- Ruddlesden-Popper Sr3Fe2O6 [I4/mmm, #139], -2.4% equibiaxial strain in (110): GGA-PBE net spin moment 0.77 μB per atom
- Sr2MnAs2O9 [C2/c, #15]: r²SCAN net spin moment 0.21 μB per atom
- MoOS [F-43m]: WC net spin moment 0.67 μB per atom
- CoNiAl2 [P4/mmm]: GGA-PBE net spin moment 0.13 μB per atom
- Mg2CuZnO4 [P4/mmm], on the lattice of Mg2CdZnO4: HSE03 net spin moment 0.02 μB per atom
- FeCoB [Ima2, #46], +3% equibiaxial strain in (001): GGA-PBEsol net spin moment 0.99 μB per atom
- VCrCl6, atomically thin sheet, uniaxial strain of +1% in the sheet plane, transverse to the shortest primitive vector, no Poisson relaxation: GGA-PBE net spin moment 0.62 μB per atom
- FeCo2Ni [P4mm, #99], in the unit cell of FeCo2Pd: r²SCAN net spin moment 1.86 μB per atom
- ZrMoCoSi2 [I-4m2, #119], +1% equibiaxial strain in (001): LAK net spin moment 0.55 μB per atom
- FeNiB [Amm2, #38]: GGA-PBE net spin moment 0.65 μB per atom
- FeScO3 [R32], on the lattice of FeAlO3: r²SCAN net spin moment 1.00 μB per atom
- TiBiFe2O6 [R3, #146], shear strain of +3.38% between the [11-20] and [0001] directions: GGA-PBE (remark: not the ground state) net spin moment 0.90 μB per atom
- K2Fe4GeO9 [C2, #5]: PBE+U net spin moment 0.00 μB per atom
- NiPdSi [F-43m, #216], in the unit cell of PtPdSi: SCAN net spin moment 0.09 μB per atom
- D03 Fe3Al: LDA net spin moment 1.44 μB per atom [measured: saturation moment per atom 1.3 μB]
- CrFeB2 [Pmc2_1, #26]: GGA-PBE net spin moment 0.55 μB per atom
- Sr2HfRuO6 [P4/mmm, #123], (110) plane strained biaxially by +3%, remaining dimensions unchanged: GGA-PBE net spin moment 0.20 μB per atom
- Cr2Te3 [R-3, #148]: HSE06 net spin moment 0.02 μB per atom [measured: Cr2Te3 (P-31c): net moment 0.8 μB/atom (from magnetisation measurements)]
- FeCoMn [P3m1, #156]: r²SCAN net spin moment 2.15 μB per atom
- Ba2RuCrO6 [I4/mmm]: PBE+U net spin moment 0.00 μB per atom
- MnNi3F8 [P2/m, #10], (001) plane strained biaxially by -2.4%, remaining dimensions unchanged: GGA-PBEsol net spin moment 0.25 μB per atom
- MnHfO3 [R-3, #148]: GGA-PBEsol net spin moment 0.00 μB per atom
- Cr4OF11 [C2]: r²SCAN net spin moment 0.69 μB per atom
- MnPb [P2_13, #198]: SCAN net spin moment 1.86 μB per atom
- CrNiSe2 [P-3m1, #164], +1.6% [1-100] uniaxial strain, lateral dimensions fixed: WC net spin moment 0.56 μB per atom
- FeNbO4 [F222, #22]: r²SCAN+rVV10 net spin moment 0.00 μB per atom
- NaSbCrO4 [P4_322, #95]: PBE+U net spin moment 0.00 μB per atom
- VSnS4 [P3m1, #156], -0.5% equibiaxial strain in (0001): PBE+D3(BJ) net spin moment 0.17 μB per atom
- GdRuAl3 [Pm-3m, #221]: PBE+U net spin moment 0.47 μB per atom
- Fe5CoPtCu [P4/mmm]: r²SCAN net spin moment 2.04 μB per atom
- RuFe3Pb4 [R3]: TPSS net spin moment 0.92 μB per atom
- CoAg2Al3 [P3m1, #156], -3% axial strain in the [1-100] direction: GGA-PBEsol net spin moment 0.08 μB per atom